ordered RbZn0.5Hg0.5F3 (Fm-3m, cubic) by GW (G0W0 from HSE06) → calculated VBM–CBM gap 5.36 eV
Pd5PtC2 (C2, monoclinic) by r2SCAN → calculated VBM–CBM gap 0.00 eV
Cs2InCrI6 (Fm-3m, cubic) by r2SCAN50 (remark: not the ground state) → calculated VBM–CBM gap 2.81 eV
β-tellurium(IV) oxide (Pbca, orthorhombic), at 6 GPa by DD-r2SCANH (remark: doubtful: the step to a band edge, which was taken from another method's bands, may not hold here) → calculated VBM–CBM gap 3.58 eV [observed: TeO2 (Pbca) at ambient pressure: optical gap 3.7 eV (optical absorption)]
Au4Zn4Ge (I4/mmm, tetragonal) by HSE06 → calculated VBM–CBM gap 0.00 eV
C5H5ClIN (P21/m, monoclinic), -2.25% strain along [001], no Poisson relaxation by r2SCANh → calculated VBM–CBM gap 3.04 eV
NbWS5 (P21/m, monoclinic) by PBEsol+DMFT → calculated VBM–CBM gap 0.00 eV
ordered NiGe0.5Si0.5 (Pmc21, orthorhombic) by revTPSS → calculated VBM–CBM gap 0.00 eV
MnPtGe (P63/mmc, hexagonal) by HISS → calculated VBM–CBM gap 0.00 eV
NaLi2MoO4 (I-42m, tetragonal) by MN15-L → calculated VBM–CBM gap 0.56 eV
ordered NbS0.5Se0.5Te (P3m1, trigonal), 4% unlike-species pairs, P3m1 ordering by LDA → calculated VBM–CBM gap 0.00 eV
BaCaAg2As2 (P-3m1) by HSE06 → calculated VBM–CBM gap 0.53 eV